Computed values

When tetragonal PtAl4Sn (space group P4/mmm) is calculated with LDA, the near-Fermi-level density of states (DOS, window half-width ≈ 0.2 eV) is 0.262 states/eV per atom.
When CrOsCo4Al2 (space group R-3m) is calculated with AM05, the calculated energy band gap is 0.0 eV.
We ran PBEsol on monoclinic CoAl2Sn2 (space group C2/m) and found that its near-Fermi-level density of states (DOS, window half-width ≈ 0.2 eV) is 0.390 states/eV per atom.
When cubic Pb2FeAsO6 (space group Fm-3m) is calculated with PBEsol (remark: not the ground state), the magnetic moment is 0.5 μ_B/atom.
We ran SCAN0 on cubic BaSrLaFeO6 (space group F-43m) (remark: not the ground state) and found that its magnetic moment is 0.3 μ_B/atom.
When rhombohedral Sc4Pd3 (space group R-3m) is calculated with SOGGA11, the enthalpy of formation is -0.8 eV/atom.
We ran PBEsol on trigonal BeZn3S3Se (space group P3m1) and found that its harmonic mean of the directional hole effective masses is 0.441 mₑ, its Voigt–Reuss–Hill shear modulus is 36.97 GPa, its aggregate Young's modulus Y (VRH) is 95.88 GPa, its elastic modulus C11 is 129.3 GPa and its elastic modulus C12 is 56.27 GPa.
When hexagonal ScB2N3 (space group P63/m) is calculated with HSE06 (remark: doubtful: it includes the strain energy of another functional's geometry), the enthalpy of formation is -1.1 eV/atom.
When NiCdF6 (space group R-3) (+1% uniaxial strain along [0001]) is calculated with r2SCAN, the strain-induced change in total energy is 0.135 meV atom⁻¹ and the σ (uniaxial, tension positive) is 0.543 GPa.
We ran r2SCAN+rVV10 on Hg4SnS3Te2 (space group R3m) and found that its V/N is 24 Å³/atom.
When tetragonal Ba2CuFeO3S (space group P4/nmm) is calculated with PBEsol, the magnetic moment is 0.6 μ_B/atom.
When rhombohedral RbBrCl2 (space group R-3m) (+2% biaxial strain in the (0001) plane, other dimensions held) is calculated with r2SCAN, the calculated energy band gap is 2.6 eV.
When tetragonal Ba2NiO3F (space group P4/nmm) is calculated with HSE06, the calculated energy band gap is 0.0 eV.
We ran rVV10 on cubic C4H6AuF6N2P (space group Pa-3) (-1% uniaxial strain along [110]) and found that its V/N is 11 Å³/atom. Measurements on unstrained C4H6AuF6N2P (Pa-3) find a volume of 11.80 Å³/atom (90 K, diffraction).
When tetragonal NbMoAl6 (space group P4/mmm) (-4.5% uniaxial strain along [001]) is calculated with PBEsol, the V/N is 15 Å³/atom.
When Nb2C3 (space group Cmcm) (on the lattice of Nb2B3) is calculated with r2SCAN, the calculated energy band gap is 0.0 eV.
When rhombohedral tin sesquiselenide (space group R-3) is calculated with PET-MAD-S 1.6 (machine-learned potential), the V/N is 29 Å³/atom.
We ran PBE+U on EuNi5AsP2 (space group Cmcm) and found that its largest local magnetic moment (spin contribution) is 6.700 μ_B.
We ran PET-OMat-S (machine-learned potential) on orthorhombic ordered Ta0.5Nb0.5As (space group Imm2) and found that its enthalpy of formation is -0.6 eV/atom.
We ran r2SCAN on orthorhombic bismuth oxysulfide (space group Pnnm) (+1.5% biaxial strain in the (100) plane, other dimensions held) and found that its calculated minimum direct band gap is 1.532 eV.
We ran rVV10 on monoclinic C8H4N2 (space group P21/c) and found that its V/N is 11 Å³/atom. Experimentally, C8H4N2 (P21/c) has a volume of 11.77 Å³/atom (293 K, diffraction).
When monoclinic InAl2P3 (space group C2/m) (at 1.5 GPa) is calculated with PET-OMat-S (machine-learned potential), the V/N is 23 Å³/atom.
When hexagonal Ta2VN3 (space group P-6) is calculated with PET-OMat-S (machine-learned potential), the bulk modulus B is 281 GPa.
When Mn3SeO8 (space group P2) is calculated with SevenNet-l3i5 (machine-learned potential) (remark: not the ground state; without LO-TO splitting), the ω_max(Γ) is 636 cm-1.